Relaxed structures from a DFT study of Ir on Si's site in Si3N4 (P31c)

They can include metastable forms and reference structures, such as a clean host or a free molecule. Learned potentials proposed many of the starting structures, and made any amorphous part.

A periodic cell (IrN48Si35, charge -2, atomic moments summing to 0.7 μB), relaxed in r2SCAN with forces of up to 0.19 eV/Å left:
84
Lattice="3.8763 -6.7139 5.6197 -7.7525 0 5.6197 -3.8763 -6.7139 -5.6197" pbc="T T T"
Si -5.472 -7.05 -3.973
N -3.739 -6.837 -4.002
N -2.62 -8.873 -2.58
N -2.646 -4.557 -2.601
N -6.416 -6.803 -2.509
N -1.696 -11.237 -1.353
N -4.994 -9.32 -1.268
N -8.815 -6.412 -1.257
N -1.043 -6.326 -1.281
N -5.634 -4.353 -1.278
N -1.164 -2.615 -1.272
Si -3.529 -8.359 -1.192
N -3.912 -6.65 -1.219
Si -5.546 -6.088 -1.185
Si -2.589 -5.537 -1.164
Si -6.144 -9.588 -0.002
Si -7.955 -7.262 -0.01
Si -0.289 -7.216 0.014
Si -5.266 -3.258 -0.017
Si -2.31 -2.813 0.04
N -2.593 -8.534 0.172
N -6.329 -6.701 0.229
N -2.681 -4.526 0.226
Ir -1.347 -10.128 0.438
N -5.567 -9.006 1.544
N -8.732 -7.055 1.539
N -5.049 -4.054 1.528
N -1.689 -2.225 1.548
Si -10.235 -7.929 1.639
Si -5.504 -7.262 1.645
N -1.05 -6.924 1.561
Si 0.358 -11.855 1.655
N -1.356 -11.713 1.745
Si -2.565 -7.77 1.661
N -3.898 -6.643 1.684
Si -3.569 -4.959 1.65
N -3.917 -11.193 2.523
N -7.759 -4.464 2.484
N -0.005 -4.444 2.483
Si -2.295 -10.537 2.695
Si -4.12 -12.886 2.835
Si -5.238 -10.143 2.828
Si -7.976 -6.153 2.814
Si -0.219 -6.121 2.82
Si -6.189 -3.81 2.796
Si 1.589 -3.844 2.847
Si -9.11 -3.42 2.806
Si -1.343 -3.377 2.789
N -6.527 -11.303 3.039
N -2.721 -8.812 3.029
N 1.381 -6.76 3.001
N -6.337 -6.676 3.032
N -2.636 -4.546 3.039
N -6.555 -2.129 3.023
N -5.55 -4.392 4.315
N -5.07 -9.314 4.356
N -1.037 -6.378 4.35
Si 2.225 -6.182 4.406
Si -2.565 -5.561 4.45
Si -6.469 -12.302 4.458
Si -3.591 -8.401 4.454
N -3.886 -6.688 4.472
Si -5.518 -6.123 4.453
Si -7.434 -1.713 4.464
N -7.747 -8.855 5.307
N -0.037 -8.947 5.303
N -3.846 -2.234 5.293
Si -6.226 -9.586 5.634
Si -0.239 -7.264 5.618
Si -5.188 -3.287 5.597
N -2.661 -8.805 5.842
N 1.408 -6.816 5.771
N -6.356 -6.686 5.834
N -2.664 -4.561 5.847
N -6.466 -2.156 5.811
N -6.516 -11.297 5.858
N -5.541 -9.019 7.14
N -5.033 -4.083 7.136
Si -5.534 -7.286 7.236
N -1.052 -7.007 7.153
Si -2.581 -7.82 7.262
N -3.898 -6.698 7.268
Si -3.574 -4.998 7.271
N -3.88 -6.74 10.075

A periodic cell (IrN48Si35, net moment 1 μB), relaxed in HSE06 with forces of up to 0.19 eV/Å left:
84
Lattice="3.8763 -6.7139 5.6197 -7.7525 0 5.6197 -3.8763 -6.7139 -5.6197" pbc="T T T"
N -3.863 -6.761 -3.979
N -2.665 -8.886 -2.612
N -6.347 -6.721 -2.569
N -2.599 -4.605 -2.613
N -1.808 -11.279 -1.373
N -5.014 -9.347 -1.278
N -1.012 -6.336 -1.282
N -1.153 -2.634 -1.274
Si -3.521 -8.435 -1.169
N -3.871 -6.718 -1.187
N -8.804 -6.375 -1.243
Si -5.505 -6.152 -1.157
Si -2.566 -5.583 -1.171
N -5.604 -4.418 -1.23
Ir -1.001 -10.092 -0.048
Si -6.166 -9.595 -0.006
Si -7.976 -7.263 0.011
Si -0.2 -7.1 0.022
Si -5.222 -3.286 0.016
Si -2.305 -2.89 0.008
N -2.549 -8.78 0.171
N -6.328 -6.749 0.23
N -2.68 -4.577 0.213
N -5.559 -9.031 1.536
N -8.785 -7.009 1.539
N -1.027 -6.994 1.536
N -5.022 -4.102 1.54
N -1.687 -2.332 1.54
Si -10.298 -7.869 1.64
Si -2.535 -7.859 1.604
Si -5.494 -7.298 1.649
N -3.864 -6.729 1.644
Si -3.554 -5.028 1.645
Si 0.289 -11.785 1.696
N -1.221 -11.002 1.679
Si -1.635 -0.6 1.66
N -0.025 -4.506 2.445
N -3.899 -11.208 2.51
N -7.735 -4.47 2.473
Si -4.106 -12.886 2.831
Si -5.226 -10.164 2.799
Si -0.228 -6.178 2.828
Si -7.96 -6.149 2.804
Si 1.534 -3.863 2.774
Si -6.165 -3.824 2.801
Si -1.343 -3.456 2.811
Si -9.077 -3.438 2.809
Si -2.346 -10.562 2.862
N -6.524 -11.302 3.024
N -2.641 -8.858 3.012
N 1.381 -6.797 3.024
N -6.318 -6.687 3.037
N -2.626 -4.609 3.031
N -6.547 -2.143 3.021
N -4.965 -9.361 4.33
N -5.54 -4.387 4.324
Si -6.484 -12.307 4.428
Si -3.514 -8.407 4.435
N -1.025 -6.413 4.362
Si 2.217 -6.238 4.431
N -3.863 -6.716 4.457
Si -5.482 -6.113 4.451
Si -2.55 -5.589 4.457
Si -7.427 -1.724 4.454
N -7.555 -8.716 5.229
N -0.003 -8.966 5.314
N -3.864 -2.228 5.306
Si -6.088 -9.544 5.601
Si -0.229 -7.284 5.637
Si -5.204 -3.274 5.608
N -6.763 -11.191 5.772
N -2.609 -8.817 5.838
N 1.423 -6.795 5.847
N -2.673 -4.568 5.834
N -6.483 -2.124 5.825
N -6.298 -6.612 5.878
N -5.514 -9.024 7.138
N -5.039 -4.095 7.135
N -1.029 -7.025 7.171
Si -2.56 -7.834 7.265
Si -5.497 -7.278 7.259
N -3.869 -6.706 7.277
Si -3.572 -5.003 7.254
N -3.882 -6.746 10.076

A periodic cell (IrN48Si35, charge -1), relaxed in HSE06 with forces of up to 0.14 eV/Å left:
84
Lattice="3.8763 -6.7139 5.6197 -7.7525 0 5.6197 -3.8763 -6.7139 -5.6197" pbc="T T T"
N -3.864 -6.76 -3.978
N -2.686 -8.879 -2.61
N -2.636 -4.576 -2.625
N -6.382 -6.75 -2.545
N -1.9 -11.282 -1.303
N -5.022 -9.335 -1.268
N -1.027 -6.289 -1.279
N -1.169 -2.626 -1.273
Si -3.521 -8.418 -1.161
N -3.891 -6.699 -1.191
N -8.829 -6.375 -1.234
Si -5.528 -6.146 -1.157
Si -2.591 -5.556 -1.181
N -5.637 -4.415 -1.229
Ir -0.941 -10.024 -0.055
Si -6.175 -9.585 0
Si -7.99 -7.255 0.018
Si -0.205 -7.069 0.019
Si -5.246 -3.289 0.012
Si -2.32 -2.869 0.016
N -2.531 -8.729 0.155
N -6.342 -6.741 0.239
N -2.7 -4.56 0.215
N -5.573 -9.022 1.545
N -8.791 -7.007 1.549
N -1.035 -6.957 1.537
N -5.038 -4.095 1.546
N -1.324 -11.153 1.65
Si -10.311 -7.865 1.647
Si -2.526 -7.851 1.593
Si -3.563 -5.018 1.649
N -1.698 -2.321 1.55
Si 0.232 -11.762 1.681
Si -5.5 -7.286 1.657
N -3.871 -6.719 1.651
Si -1.644 -0.577 1.672
N -3.93 -11.211 2.523
N -7.753 -4.453 2.471
N -0.028 -4.492 2.453
Si -4.127 -12.886 2.841
Si -2.351 -10.585 2.824
Si -5.24 -10.16 2.809
Si -0.232 -6.161 2.834
Si -7.973 -6.133 2.809
Si 1.537 -3.861 2.832
Si -6.182 -3.812 2.807
Si -9.104 -3.422 2.8
Si -1.343 -3.444 2.818
N -6.541 -11.294 3.03
N -2.639 -8.865 2.996
N 1.366 -6.799 3.036
N -6.325 -6.661 3.041
N -2.635 -4.595 3.036
N -6.565 -2.13 3.024
N -4.964 -9.356 4.33
N -5.548 -4.369 4.328
Si -6.508 -12.288 4.443
Si -3.516 -8.408 4.419
N -1.039 -6.408 4.367
N -3.871 -6.711 4.457
Si 2.178 -6.212 4.454
Si -5.491 -6.097 4.462
Si -2.561 -5.581 4.459
Si -7.448 -1.704 4.457
N -7.515 -8.627 5.153
N -0.028 -8.969 5.316
N -3.876 -2.221 5.316
Si -6.116 -9.508 5.593
Si -0.248 -7.288 5.643
Si -5.219 -3.265 5.625
N -6.752 -11.168 5.777
N -2.624 -8.809 5.835
N -2.69 -4.558 5.839
N -6.495 -2.111 5.823
N 1.403 -6.834 5.852
N -6.304 -6.548 5.903
N -5.518 -9 7.131
N -1.05 -7.023 7.175
N -5.049 -4.072 7.158
Si -2.581 -7.826 7.264
Si -5.515 -7.257 7.266
N -3.883 -6.692 7.28
Si -3.589 -4.989 7.263
N -3.909 -6.727 10.083

A periodic cell (IrN48Si35, charge -2, net moment 1 μB), relaxed in HSE06 with forces of up to 0.11 eV/Å left:
84
Lattice="3.8763 -6.7139 5.6197 -7.7525 0 5.6197 -3.8763 -6.7139 -5.6197" pbc="T T T"
N -3.828 -6.763 -3.988
N -2.664 -8.876 -2.614
N -2.635 -4.563 -2.611
N -6.392 -6.783 -2.521
N -1.699 -11.245 -1.416
N -4.999 -9.335 -1.27
N -1.019 -6.281 -1.285
N -1.159 -2.626 -1.284
N -3.87 -6.703 -1.181
N -8.828 -6.376 -1.228
Si -5.513 -6.152 -1.153
Si -2.573 -5.55 -1.177
N -5.653 -4.419 -1.175
Si -3.485 -8.433 -1.149
Si -6.152 -9.584 -0.003
Si -7.972 -7.256 0.011
Si -0.192 -7.176 -0.048
Si -5.234 -3.28 0.03
Si -2.304 -2.854 0.017
Ir -0.916 -10.064 0.19
N -2.557 -8.782 0.203
N -6.323 -6.752 0.242
N -2.686 -4.548 0.218
N -5.566 -9.021 1.55
N -8.766 -7.018 1.544
N -1.005 -6.983 1.504
N -1.68 -2.284 1.54
Si -10.291 -7.868 1.643
Si -2.501 -7.869 1.605
N -5.017 -4.085 1.558
Si 0.232 -11.756 1.698
Si -5.478 -7.285 1.657
N -3.845 -6.718 1.661
Si -3.544 -5.015 1.651
Si -1.627 -0.505 1.661
N -1.382 -11.354 1.783
N 0 -4.479 2.453
N -7.752 -4.448 2.46
N -3.934 -11.206 2.553
Si -5.242 -10.151 2.83
Si -0.21 -6.162 2.797
Si -7.964 -6.133 2.807
Si 1.588 -3.851 2.81
Si -6.18 -3.816 2.8
Si -9.112 -3.415 2.78
Si -1.317 -3.421 2.802
Si -4.123 -12.885 2.852
Si -2.354 -10.595 2.871
N -6.533 -11.297 3.029
N -2.621 -8.867 3.024
N 1.377 -6.804 3.024
N -6.302 -6.627 3.018
N -2.609 -4.583 3.03
N -6.554 -2.13 3.019
N -4.959 -9.354 4.347
N -1.023 -6.404 4.341
N -5.539 -4.37 4.316
Si -3.518 -8.411 4.434
Si 2.211 -6.165 4.417
Si -6.514 -12.283 4.451
N -3.853 -6.704 4.455
Si -5.479 -6.1 4.454
Si -2.54 -5.574 4.451
Si -7.439 -1.707 4.453
N -7.536 -8.659 4.91
N -0.017 -8.958 5.322
N -3.853 -2.22 5.294
Si -6.201 -9.486 5.558
Si -0.229 -7.27 5.627
Si -5.199 -3.258 5.596
N -6.732 -11.185 5.803
N -2.613 -8.8 5.847
N 1.416 -6.795 5.82
N -2.665 -4.559 5.837
N -6.475 -2.113 5.814
N -6.303 -6.588 5.868
N -5.545 -9.001 7.11
N -5.03 -4.066 7.11
Si -5.519 -7.267 7.247
N -1.037 -7.01 7.166
Si -2.57 -7.814 7.266
N -3.881 -6.691 7.272
Si -3.58 -4.986 7.261
N -3.895 -6.741 10.075

A periodic cell (IrN48Si35, charge -3), relaxed in HSE06 with forces of up to 0.27 eV/Å left:
84
Lattice="3.8763 -6.7139 5.6197 -7.7525 0 5.6197 -3.8763 -6.7139 -5.6197" pbc="T T T"
Si -5.466 -7 -3.993
N -3.726 -6.828 -4.02
N -2.628 -8.877 -2.596
N -2.639 -4.566 -2.609
N -6.421 -6.812 -2.514
N -1.593 -11.233 -1.434
N -4.992 -9.32 -1.276
N -8.814 -6.421 -1.271
N -1.046 -6.352 -1.286
N -5.599 -4.34 -1.283
N -1.161 -2.616 -1.277
Si -3.52 -8.368 -1.193
N -3.903 -6.655 -1.224
Si -5.535 -6.08 -1.209
Si -2.583 -5.54 -1.172
Si -6.136 -9.581 -0.006
Si -7.947 -7.259 -0.024
Si -0.309 -7.271 0.017
Si -5.263 -3.249 -0.015
Si -2.308 -2.798 0.037
N -2.615 -8.581 0.183
N -6.32 -6.697 0.213
N -2.68 -4.515 0.214
Ir -1.421 -10.188 0.561
N -5.566 -8.999 1.542
N -8.718 -7.065 1.53
N -5.049 -4.061 1.522
N -1.677 -2.214 1.537
Si 0.345 -11.832 1.636
Si -10.231 -7.925 1.629
Si -5.494 -7.254 1.635
N -1.066 -6.925 1.552
Si -3.561 -4.967 1.639
N -1.387 -11.783 1.747
Si -2.554 -7.818 1.671
N -3.887 -6.648 1.678
N -7.764 -4.466 2.488
N 0.004 -4.445 2.48
N -3.885 -11.164 2.561
Si -2.239 -10.463 2.704
Si -4.109 -12.856 2.833
Si -5.216 -10.128 2.839
Si -7.982 -6.157 2.81
Si -0.228 -6.123 2.807
Si 1.611 -3.851 2.831
Si -6.194 -3.814 2.786
Si -9.114 -3.42 2.801
Si -1.329 -3.368 2.777
N -6.498 -11.307 3.023
N 1.363 -6.778 2.992
N -6.337 -6.664 3.02
N -2.627 -4.541 3.025
N -6.559 -2.132 3.014
N -2.782 -8.78 3.079
N -1.046 -6.375 4.341
N -5.557 -4.385 4.304
N -5.111 -9.288 4.371
Si 2.238 -6.158 4.372
Si -2.57 -5.553 4.44
Si -6.465 -12.298 4.455
Si -3.632 -8.38 4.485
N -3.903 -6.663 4.494
Si -5.535 -6.115 4.454
Si -7.433 -1.71 4.458
N -0.038 -8.937 5.313
N -3.834 -2.229 5.278
N -7.807 -8.914 5.368
Si -6.274 -9.595 5.643
Si -0.237 -7.252 5.609
Si -5.175 -3.277 5.577
N 1.412 -6.817 5.737
N -6.375 -6.711 5.82
N -2.663 -4.551 5.838
N -6.452 -2.148 5.795
N -6.479 -11.311 5.858
N -2.662 -8.796 5.851
N -5.544 -9.022 7.136
N -1.05 -6.982 7.147
N -5.028 -4.078 7.1
Si -5.546 -7.291 7.229
Si -2.578 -7.805 7.264
N -3.905 -6.692 7.268
Si -3.571 -4.989 7.268
N -3.872 -6.744 10.06

A periodic cell (IrN48Si35, charge -4, net moment 1 μB), relaxed in HSE06 with forces of up to 0.19 eV/Å left:
84
Lattice="3.8763 -6.7139 5.6197 -7.7525 0 5.6197 -3.8763 -6.7139 -5.6197" pbc="T T T"
N -3.724 -6.774 -4.077
Si -5.462 -6.964 -3.968
N -2.66 -8.86 -2.617
N -2.644 -4.558 -2.618
N -6.446 -6.874 -2.477
N -1.632 -11.214 -1.424
N -5.002 -9.326 -1.278
N -8.825 -6.47 -1.281
N -1.05 -6.371 -1.284
N -1.161 -2.611 -1.275
Si -3.53 -8.368 -1.187
N -3.914 -6.652 -1.239
Si -5.545 -6.079 -1.213
Si -2.591 -5.543 -1.195
N -5.638 -4.341 -1.237
Si -6.135 -9.585 -0.002
Si -7.943 -7.268 -0.022
Si -0.284 -7.307 0.009
Si -5.266 -3.245 0
Si -2.305 -2.8 0.04
N -2.655 -8.615 0.182
N -6.318 -6.704 0.222
N -2.683 -4.521 0.207
Ir -1.393 -10.263 0.646
N -5.57 -9.005 1.549
N -8.708 -7.076 1.533
N -1.061 -6.946 1.541
N -5.042 -4.053 1.539
N -1.673 -2.215 1.536
Si 0.281 -11.718 1.58
Si -10.252 -7.887 1.616
Si -5.491 -7.258 1.641
Si -3.559 -4.974 1.635
Si -2.552 -7.845 1.65
N -3.885 -6.653 1.68
N -1.441 -11.847 1.907
N -7.76 -4.468 2.505
N -0.004 -4.449 2.469
N -3.911 -11.186 2.593
Si -2.266 -10.494 2.726
Si -4.11 -12.882 2.845
Si -7.985 -6.161 2.815
Si -0.228 -6.132 2.795
Si -6.194 -3.81 2.797
Si 1.595 -3.834 2.833
Si -9.12 -3.422 2.801
Si -1.332 -3.367 2.773
Si -5.22 -10.131 2.851
N -6.508 -11.303 3.031
N 1.365 -6.776 2.998
N -6.333 -6.661 3.027
N -2.626 -4.545 3.023
N -6.561 -2.127 3.015
N -2.781 -8.784 3.074
N -1.043 -6.375 4.337
N -5.554 -4.38 4.313
N -5.087 -9.278 4.365
Si 2.234 -6.136 4.382
Si -2.566 -5.552 4.44
Si -6.444 -12.297 4.466
Si -3.621 -8.376 4.476
N -3.898 -6.658 4.494
Si -5.531 -6.112 4.462
Si -7.438 -1.694 4.457
N -7.737 -8.925 5.342
N -0.036 -8.936 5.32
N -3.833 -2.239 5.287
Si -6.242 -9.614 5.642
Si -0.23 -7.248 5.61
Si -5.182 -3.271 5.587
N 1.413 -6.805 5.747
N -6.368 -6.678 5.836
N -2.661 -4.554 5.843
N -6.455 -2.139 5.792
N -6.338 -11.331 5.855
N -2.658 -8.784 5.853
N -5.519 -9.015 7.139
N -1.052 -6.983 7.143
N -5.03 -4.07 7.11
Si -5.543 -7.288 7.233
Si -2.58 -7.8 7.265
N -3.904 -6.685 7.268
Si -3.574 -4.984 7.276
N -3.874 -6.726 10.046

A periodic cell (IrN48Si35, charge -5), relaxed in HSE06 with forces of up to 0.13 eV/Å left:
84
Lattice="3.8763 -6.7139 5.6197 -7.7525 0 5.6197 -3.8763 -6.7139 -5.6197" pbc="T T T"
N -3.941 -6.653 -3.989
N -2.946 -8.754 -2.698
N -6.432 -6.668 -2.578
N -2.601 -4.64 -2.582
N -1.179 -2.7 -1.257
N -5.123 -9.328 -1.245
N -3.948 -6.679 -1.156
N -8.826 -6.426 -1.223
N -1.053 -6.402 -1.24
Si -5.582 -6.124 -1.185
Si -2.599 -5.6 -1.156
N -5.608 -4.387 -1.217
Si -3.622 -8.412 -1.145
Ir -1.546 -10.475 -0.698
Si -6.241 -9.641 0.045
Si -8.019 -7.258 0.01
Si -0.225 -7.327 0.015
Si -5.261 -3.274 0.028
Si -2.342 -2.872 0.019
N -2.716 -8.79 0.196
N -6.363 -6.738 0.245
N -2.707 -4.574 0.239
Si 0.302 -11.667 1.609
N -1.032 -10.713 1.635
N -5.603 -9.037 1.57
Si -2.552 -7.876 1.593
Si -10.412 -7.787 1.587
N -8.819 -7.047 1.564
N -1.037 -7.008 1.55
N -5.053 -4.095 1.558
N -1.765 -2.3 1.561
Si -5.525 -7.299 1.657
N -3.897 -6.719 1.675
Si -3.58 -5.028 1.669
Si -1.705 -0.528 1.662
N -3.699 -11.124 2.45
N -7.762 -4.5 2.502
N -0.078 -4.453 2.486
Si -4.305 -12.722 2.812
N -5.961 -11.659 2.806
Si -2.164 -10.487 2.793
Si -5.075 -10.178 2.784
Si -8.023 -6.183 2.839
Si -0.234 -6.134 2.836
Si -6.204 -3.838 2.824
Si -9.121 -3.462 2.804
Si -1.396 -3.42 2.838
Si 1.484 -3.707 2.889
N -6.352 -6.681 3.045
N -6.585 -2.167 3.022
N -2.639 -8.807 3.05
N 1.397 -6.663 3.065
N -2.679 -4.597 3.064
N -8.004 -11.42 3.718
N -5.001 -9.367 4.336
N -5.584 -4.401 4.347
Si -6.592 -12.256 4.418
Si -3.566 -8.418 4.449
N -1.068 -6.388 4.372
N -3.905 -6.719 4.482
Si -5.533 -6.137 4.494
Si 2.299 -5.973 4.484
Si -2.607 -5.564 4.532
Si -7.473 -1.757 4.475
N -7.67 -8.89 5.219
N -0.044 -8.969 5.293
N -3.909 -2.232 5.349
Si -6.222 -9.609 5.616
Si -0.231 -7.267 5.629
Si -5.242 -3.287 5.656
N 1.4 -6.823 5.816
N -6.52 -2.141 5.832
N -6.394 -11.307 5.898
N -2.658 -8.824 5.859
N -6.348 -6.674 5.889
N -2.805 -4.566 5.895
N -1.04 -7.069 7.146
N -5.563 -9.017 7.171
N -5.154 -4.055 7.158
Si -2.598 -7.81 7.28
Si -5.532 -7.271 7.31
N -3.909 -6.705 7.324
Si -3.705 -4.947 7.629
N -3.901 -6.859 10.211

A periodic cell (IrN48Si35, charge +3), relaxed in HSE06 with forces of up to 0.21 eV/Å left:
84
Lattice="3.8763 -6.7139 5.6197 -7.7525 0 5.6197 -3.8763 -6.7139 -5.6197" pbc="T T T"
N -3.891 -6.743 -3.947
N -2.679 -8.875 -2.612
N -6.34 -6.671 -2.581
N -2.599 -4.609 -2.586
N -1.744 -11.214 -1.416
N -5.037 -9.354 -1.276
N -1.028 -6.38 -1.285
N -1.169 -2.621 -1.264
Si -3.567 -8.462 -1.193
N -3.869 -6.737 -1.15
N -8.811 -6.36 -1.244
N -5.584 -4.41 -1.234
Si -5.526 -6.139 -1.142
Si -2.553 -5.584 -1.149
Ir -1.094 -10.141 -0.019
Si -6.195 -9.596 -0.003
Si -7.994 -7.26 0.005
Si -0.223 -7.111 0.022
Si -5.222 -3.271 0.023
Si -2.321 -2.888 0.007
N -2.574 -8.854 0.191
N -6.342 -6.752 0.227
N -2.69 -4.579 0.221
N -5.566 -9.034 1.529
N -8.807 -6.993 1.531
N -1.048 -7.011 1.527
N -5.041 -4.101 1.538
N -1.705 -2.324 1.54
Si -10.302 -7.853 1.635
Si -2.553 -7.85 1.644
Si -5.529 -7.311 1.649
N -3.883 -6.733 1.635
Si -3.577 -5.006 1.648
Si 0.33 -11.784 1.724
N -1.168 -10.861 1.689
Si -1.665 -0.603 1.66
N -3.906 -11.197 2.502
N -7.751 -4.473 2.486
N -0.044 -4.506 2.464
Si 1.509 -3.836 2.699
Si -4.122 -12.878 2.827
Si -5.251 -10.162 2.793
Si -0.253 -6.182 2.83
Si -7.975 -6.149 2.796
Si -6.182 -3.823 2.801
Si -1.381 -3.45 2.81
Si -9.076 -3.435 2.831
Si -2.386 -10.547 2.907
N -6.545 -11.299 3.025
N -2.674 -8.852 3.028
N 1.379 -6.751 3.017
N -6.341 -6.7 3.035
N -2.643 -4.615 3.03
N -6.563 -2.141 3.026
N -5.005 -9.362 4.336
N -5.566 -4.393 4.327
Si -6.481 -12.306 4.419
N -3.884 -6.714 4.448
N -1.042 -6.415 4.355
Si 2.214 -6.246 4.426
Si -5.512 -6.109 4.439
Si -3.549 -8.412 4.461
Si -2.557 -5.582 4.458
Si -7.439 -1.736 4.457
N -0.008 -8.95 5.314
N -7.638 -8.812 5.301
N -3.881 -2.221 5.297
Si -6.084 -9.571 5.627
Si -0.246 -7.274 5.636
Si -5.215 -3.269 5.591
N -6.824 -11.197 5.775
N -2.625 -8.818 5.841
N 1.409 -6.742 5.847
N -2.688 -4.569 5.832
N -6.5 -2.118 5.836
N -6.319 -6.691 5.85
N -5.054 -4.104 7.115
N -5.549 -9.036 7.158
N -1.039 -7.017 7.17
Si -3.582 -5.001 7.246
Si -2.557 -7.839 7.271
Si -5.511 -7.297 7.26
N -3.886 -6.713 7.27
N -3.891 -6.739 10.086

A periodic cell (IrN48Si35, charge +3, net moment 2 μB), relaxed in HSE06 with forces of up to 0.17 eV/Å left:
84
Lattice="3.8763 -6.7139 5.6197 -7.7525 0 5.6197 -3.8763 -6.7139 -5.6197" pbc="T T T"
N -3.891 -6.743 -3.936
N -2.672 -8.872 -2.604
N -6.339 -6.677 -2.572
N -2.606 -4.608 -2.576
N -1.755 -11.219 -1.402
N -5.029 -9.357 -1.279
N -1.044 -6.392 -1.278
N -1.168 -2.617 -1.267
Si -3.58 -8.444 -1.215
N -8.81 -6.359 -1.245
N -5.588 -4.416 -1.228
N -3.875 -6.735 -1.08
Si -5.529 -6.146 -1.131
Si -2.565 -5.581 -1.135
Ir -1.085 -10.13 -0.003
Si -6.195 -9.593 -0.011
Si -8.002 -7.256 0.01
Si -0.215 -7.117 0.016
Si -5.219 -3.269 0.019
Si -2.315 -2.878 0.006
N -2.575 -8.881 0.2
N -6.349 -6.747 0.242
N -2.682 -4.571 0.234
N -5.545 -9.036 1.52
N -8.815 -6.993 1.531
N -1.04 -7.027 1.527
N -5.045 -4.099 1.537
N -1.707 -2.315 1.54
Si -10.314 -7.854 1.633
Si 0.334 -11.794 1.726
N -1.168 -10.866 1.694
Si -2.532 -7.857 1.684
Si -5.553 -7.318 1.658
N -3.88 -6.729 1.702
Si -3.573 -4.976 1.657
Si -1.659 -0.595 1.659
N -0.048 -4.499 2.436
N -3.906 -11.204 2.503
N -7.758 -4.475 2.491
Si 1.506 -3.845 2.724
Si -4.118 -12.886 2.828
Si -5.25 -10.172 2.79
Si -0.24 -6.169 2.823
Si -7.994 -6.15 2.798
Si -6.19 -3.818 2.799
Si -9.083 -3.433 2.834
Si -1.368 -3.448 2.794
Si -2.383 -10.57 2.912
N -6.548 -11.301 3.014
N -2.668 -8.869 3.036
N -6.355 -6.704 3.04
N 1.389 -6.742 3.006
N -2.639 -4.604 3.034
N -6.564 -2.138 3.018
N -5.009 -9.368 4.333
N -1.036 -6.412 4.347
N -5.565 -4.387 4.321
Si -6.489 -12.314 4.407
N -3.882 -6.715 4.4
Si 2.23 -6.237 4.42
Si -5.532 -6.097 4.434
Si -3.55 -8.439 4.461
Si -2.536 -5.568 4.457
Si -7.437 -1.726 4.453
N -0.008 -8.95 5.31
N -7.631 -8.808 5.285
N -3.883 -2.22 5.307
Si -6.09 -9.58 5.625
Si -0.231 -7.27 5.632
Si -5.224 -3.267 5.598
N -6.831 -11.202 5.77
N -2.626 -8.819 5.836
N -6.319 -6.683 5.844
N 1.42 -6.747 5.841
N -2.686 -4.566 5.829
N -6.504 -2.116 5.832
N -5.061 -4.105 7.119
N -5.547 -9.038 7.151
N -1.031 -7.019 7.165
N -3.881 -6.713 7.203
Si -3.589 -4.996 7.239
Si -2.55 -7.839 7.264
Si -5.511 -7.295 7.251
N -3.886 -6.743 10.049

A periodic cell (IrN48Si35, charge -1, net moment 2 μB), relaxed in HSE06:
84
Lattice="3.8763 -6.7139 5.6197 -7.7525 0 5.6197 -3.8763 -6.7139 -5.6197" pbc="T T T"
N -3.869 -6.753 -3.979
N -2.691 -8.877 -2.618
N -6.369 -6.721 -2.555
N -2.608 -4.592 -2.602
N -5.025 -9.338 -1.277
N -1.024 -6.312 -1.276
N -1.168 -2.627 -1.275
Si -3.525 -8.43 -1.161
N -3.883 -6.704 -1.181
N -8.827 -6.362 -1.233
Si -2.575 -5.568 -1.163
N -5.654 -4.41 -1.17
Si -5.52 -6.142 -1.148
Si -6.175 -9.583 -0.003
Si -7.989 -7.25 0.014
Si -0.205 -7.149 -0.009
Si -5.242 -3.268 0.039
Si -2.32 -2.872 0.011
Ir -1.018 -10.089 0.069
N -2.595 -8.779 0.198
N -6.339 -6.747 0.238
N -2.697 -4.559 0.221
N -5.579 -9.02 1.546
N -8.793 -7.006 1.544
N -1.032 -6.998 1.519
N -1.7 -2.309 1.541
Si -10.313 -7.86 1.642
Si -2.541 -7.859 1.611
N -5.028 -4.08 1.559
Si 0.261 -11.769 1.716
Si -5.502 -7.286 1.658
N -3.874 -6.715 1.659
Si -3.564 -5.015 1.655
Si -1.648 -0.566 1.657
N -1.259 -11.075 1.788
N -0.033 -4.497 2.437
N -3.919 -11.192 2.537
N -7.752 -4.455 2.469
Si -4.124 -12.869 2.844
Si -5.245 -10.15 2.817
Si -0.236 -6.176 2.811
Si -7.977 -6.137 2.81
Si 1.541 -3.853 2.763
Si -6.185 -3.811 2.804
Si -9.101 -3.424 2.797
Si -1.343 -3.441 2.808
Si -2.363 -10.555 2.906
N -6.538 -11.294 3.029
N -2.65 -8.845 3.034
N 1.352 -6.828 3.028
N -6.326 -6.655 3.033
N -2.633 -4.591 3.035
N -6.563 -2.129 3.024
N 2.144 -4.56 4.147
N -4.973 -9.354 4.345
N -5.555 -4.371 4.32
Si -6.516 -12.287 4.444
Si -3.534 -8.396 4.447
N -1.037 -6.4 4.355
Si 2.204 -6.197 4.405
N -3.875 -6.699 4.465
Si -5.498 -6.099 4.458
Si -2.559 -5.575 4.459
Si -7.447 -1.709 4.455
N -7.563 -8.698 5.065
N -0.021 -8.951 5.325
N -3.871 -2.212 5.293
Si -6.161 -9.515 5.58
Si -0.237 -7.263 5.636
Si -5.213 -3.254 5.594
N -6.776 -11.184 5.797
N 1.412 -6.768 5.836
N -2.68 -4.556 5.839
N -6.493 -2.108 5.82
N -2.624 -8.794 5.852
N -6.314 -6.6 5.877
N -5.547 -9.016 7.124
N -5.047 -4.069 7.104
N -1.043 -7.004 7.173
Si -2.577 -7.81 7.274
Si -5.524 -7.276 7.257
N -3.893 -6.69 7.282
Si -3.594 -4.985 7.26
N -3.9 -6.741 10.077
